Calculated properties

1. Zr$_4$Nb$_4$SiGe$_3$ [No. 107]: PBEsol atomic volume 18 Å³ per atom
2. Fe$_2$CuPt [No. 123]: r2SCAN atomic volume 13 Å³ per atom
3. zinc-blende MgSe [F-43m], -1.6% biaxial strain in the (001) plane: PBEsol atomic volume 26 Å³ per atom
4. HfSn3SSe7 [P3m1], +1.2% biaxial strain in the (0001) plane: TASK calculated lowest direct bandgap 1.738 eV
5. Ru$_3$InSiGe [No. 139]: PET-OMat-S (machine-learned potential) atomic volume 14 Å³ per atom
6. RbMg$_4$Sb$_3$ [No. 166]: PET-MAD-S 1.6+D3(BJ) (machine-learned potential) atomic volume 31 Å³ per atom
7. K$_2$NiBr$_5$ [No. 107]: PBEsol (remark: doubtful: the gap is so narrow that the bands may be inverted) orientationally averaged effective hole mass (harmonic average) 2.789 mₑ
8. Na$_2$CsNbO$_4$ [No. 121], -1% biaxial strain in the (001) plane: HSE06 calculated band gap 5.4 eV
9. SrSn$_2$Sb$_2$ [No. 166]: PET-OMat-S (machine-learned potential) (remark: without LO-TO splitting) highest-frequency Γ mode without LO–TO splitting 155 cm-1
10. CaNi$_4$O$_8$ [No. 166], +1.5% biaxial strain in the (0001) plane, other dimensions held: optB86b-vdW+U maximum site-projected spin moment 1.785 Bohr magnetons
11. Li4HgN2 [R-3m]: mBJ electron band mass 0.52 mₑ
12. fluorite-type platinum dialuminide [No. 225]: r2SCAN unit cell dimension a 5.902 Å, crystallographic density D$_x$ 8.046 g/cc, mean nearest-neighbour distance 2.556 Å, mean bond length at the Pt site for 8-fold coordination 2.556 Å [experiment: a = 5.92 Å (cF12), density 7.963 g/cm³ (X-ray)]
13. tungsten digermanide (WGe$_2$) [No. 139], -2% biaxial strain in the (001) plane: r2SCAN atomic volume 15 Å³ per atom
14. BaInSnH [No. 156]: PET-OMAD-S (machine-learned potential) lowest q = 0 optical phonon frequency ν$_{opt}$ (minus sign if imaginary) 85.25 cm-1
15. CrSnO$_2$ [No. 194], +0.75% biaxial strain in the (11-20) plane: r2SCAN lowest q = 0 optical phonon frequency ν$_{opt}$ (minus sign if imaginary) 41.83 cm-1
16. LiBTiO$_4$ [No. 82]: TASK calculated band gap 4.8 eV
17. Ru$_2$CuPtO$_8$ [No. 71]: r2SCAN (remark: without LO-TO splitting) highest-frequency Γ mode without LO–TO splitting 732 cm-1
18. In$_5$B$_2$AsSb$_6$ [No. 160]: PBEsol lowest q = 0 optical phonon frequency ν$_{opt}$ (minus sign if imaginary) 20.17 cm-1
19. magnesium metasilicate (MgSiO$_3$) [No. 155], at 8 GPa: r2SCAN atomic volume 8 Å³ per atom [experiment: MgSiO3 (Pbca) at ambient pressure: volume 10.41 Å³/atom (diffraction)]
20. MgZr$_3$Pt$_2$PdAl$_2$ [No. 38]: WC calculated band gap 0.0 eV
21. Sn$_2$PbSi [No. 5]: MS0 atomic volume 32 Å³ per atom
22. Mn$_2$CoZn [No. 99], at 5 GPa: PET-OMat-S (machine-learned potential) lowest q = 0 optical phonon frequency ν$_{opt}$ (minus sign if imaginary) 188.3 cm-1
23. InAgSSe [No. 166]: PBEsol formation energy -0.3 eV/atom
24. W$_4$CuAl$_3$ [No. 156]: SevenNet-l3i5 (machine-learned potential) (remark: without LO-TO splitting) highest-frequency Γ mode without LO–TO splitting 388 cm-1